First-principles data

Ba₃FeN₃ (P6₃/m), -3% biaxial strain in the (0001) plane
functional: MACE-MPA-0 (machine-learned potential)
volume: 22.3 Å³ per atom

2H-aluminum nitride, +1.6% uniaxial strain along [11-20]
functional: PBE
volume: 10.8 Å³ per atom
experiment: unstrained AlN (P63mc): volume = 10.43 Å³/atom (diffraction)

alpha-quartz silica (P3₂21), at 16 GPa
functional: non-SCC DFTB (tight binding)
volume: 9.6 Å³ per atom
experiment: SiO2 (P3121) at ambient pressure: volume = 12.62 Å³/atom (diffraction)

AgAl₅Cu₄ (C2/m)
functional: PBE
volume: 14.9 Å³ per atom

hexagonal WO3 (P6/mmm), at 3 GPa
functional: LDA
volume: 14.5 Å³ per atom
experiment: WO3 (P6/mmm) at ambient pressure: volume = 14.99 Å³/atom (diffraction)

HfZrS4 (P-1)
functional: r2SCAN+D3(BJ)
volume: 22.4 Å³ per atom

Li8GeO6 (P63cm), -1% uniaxial strain along [1-100]
functional: rigid-ion Morse (force field)
volume: 9.5 Å³ per atom
experiment: unstrained Li8GeO6 (P63cm): volume = 9.37 Å³/atom (diffraction)

SnTe₄Zn₃ (P4/mmm), at 2 GPa
functional: r2SCAN
volume: 24.8 Å³ per atom

O₂PtS₂Sr₂ (Imm2), +0.5% uniaxial strain along [001]
functional: MACE-MPA-0 (machine-learned potential)
volume: 19.8 Å³ per atom

ordered Hf₀.₅Zr₀.₅N (C2/m)
functional: PBE
volume: 11.9 Å³ per atom

GeNiPd₅Si₂ (Amm2)
functional: PBE
volume: 14.3 Å³ per atom

FeIr2Ni4Ge (P4/mmm)
functional: MACE-MPA-0 (machine-learned potential)
volume: 12.4 Å³ per atom

Al₃In₂N₆Sc (P3m1)
functional: r2SCAN
volume: 12.8 Å³ per atom

Al₂CuNi (P4mm)
functional: PBEsol
volume: 12.7 Å³ per atom

rhombohedral antimony (R-3m), -0.5% biaxial strain in the (0001) plane
functional: PET-OMAD-S (machine-learned potential)
volume: 29.6 Å³ per atom
experiment: unstrained Sb (R-3m): volume = 29.96 Å³/atom (4 K, diffraction)

F₁₈Fe₂K₉Ti (P-3m1)
functional: PBE+U
volume: 19.3 Å³ per atom